DFT results

According to sX-LDA, Mg2LaNbO6 in C2/m has a computed smallest direct gap of 4.336 eV.
According to HSE06, LiAg$_2$SbSe$_4$ in P$\bar{4}$2m has a formation energy of -0.36 eV per atom.
At the SevenNet-l3i5 (machine-learned potential) level, Fe$_2$BC in P$\bar{6}$m2 shows a shear modulus (Hill average) of 184.0 GPa, a Young's modulus (Hill average) of 468.5 GPa, an elastic constant C11 of 557.7 GPa, an elastic constant C12 of 271.6 GPa, an elastic constant C13 of 203.3 GPa and an elastic constant C33 of 624.0 GPa.
At the r2SCAN level, Zn$_5$Ir$_6$Al in Immm (-2% [100] uniaxial strain) shows a density of states within about 0.4 eV of the Fermi level of 0.652 states/eV per atom, an energy relative to the unstrained cell of 4.834 meV/atom and a uniaxial stress, positive in tension of -5.658 GPa.
At the HSE06 level, MnNiSb2 in P-3m1 (remark: not the ground state) shows a magnetic moment of 1.27 μB per atom.
At the r2SCAN level, Mn$_2$Pd$_3$Ni$_5$ in P4/mmm shows a magnetic moment of 1.21 μB per atom.
According to vdW-DF-cx, TiNi$_3$ in Pmmn has a volume of 11.4 Å³ per atom. Measurements on TiNi3 (P63/mmc) find a volume of 11.67 Å³/atom (diffraction).
According to GLLB-SC, C$_2$H$_8$IN in C2/m (pressurized to 4.5 GPa) has a computed band gap of 7.55 eV.
At the HSE06 level, Ag$_2$AuAl in P4/mmm shows a volume of 17.0 Å³ per atom.
At the vdW-DF level, Ca$_4$PtAg in C2/c shows a density of states within about 0.4 eV of the Fermi level of 0.634 states/eV per atom.
According to rVV10, C$_{18}$H$_4$F$_4$N$_4$S$_4$ in P$\bar{1}$ (pressurized to 2 GPa) has a computed band gap of 0.94 eV.
At the PET-MAD-S 1.6 (machine-learned potential) level, BaGeF in R$\bar{3}$m shows a bulk modulus of 52 GPa.
According to PBEsol, PuF3 in P63/mmc (+2.4% uniaxial strain along [11-20]) has a volume of 12.9 Å³ per atom.
At the LDA level, AlB2-type NbB2 in P6/mmm shows a density of states within about 0.2 eV of the Fermi level of 0.322 states/eV per atom and a mean Fermi velocity of 8.549 10⁵ m/s.
At the r2SCAN+SOC level, Ba$_3$HfZr$_2$P$_6$ in C2/m shows a volume of 24.9 Å³ per atom.
At the PBEsol level, Sc$_3$As$_2$Se in P$\bar{3}$m1 (+0.5% [11$\bar{2}$0] uniaxial strain) shows a volume of 19.9 Å³ per atom.
At the MACE-MPA-0 (machine-learned potential) level, ScCo$_2$ in Fd$\bar{3}$m shows a volume of 13.7 Å³ per atom. Experiment gives it a volume of 13.63 Å³/atom (diffraction).
According to PBEsol, Cs$_2$TiWN$_4$ in I$\bar{4}$ has an electron effective mass of 0.43 electron masses.
At the PBEsol level, La$_4$IrO$_7$ in C2/m (pressurized to 8 GPa) shows a computed band gap of 0.00 eV.
According to LDA, SnO in Pca21 has a volume of 17.5 Å³ per atom. As measured, SnO (P4/nmm) has a volume of 17.48 Å³/atom (diffraction).
According to r2SCAN, Ga$_2$Al$_2$BAs$_5$ in R3m has a volume of 21.1 Å³ per atom.
At the HSE06 level, Sr$_3$NbFe$_2$S$_9$ in P$\bar{3}$m1 shows a magnetic moment of 0.67 μB per atom.
According to PBEsol, TiNb$_3$Co$_2$Si$_4$ in C2 has an elastic Debye temperature of 603.5 K.
At the HSE06+D3 level, Tilden's reagent in Pnma shows a computed smallest direct gap of 2.925 eV.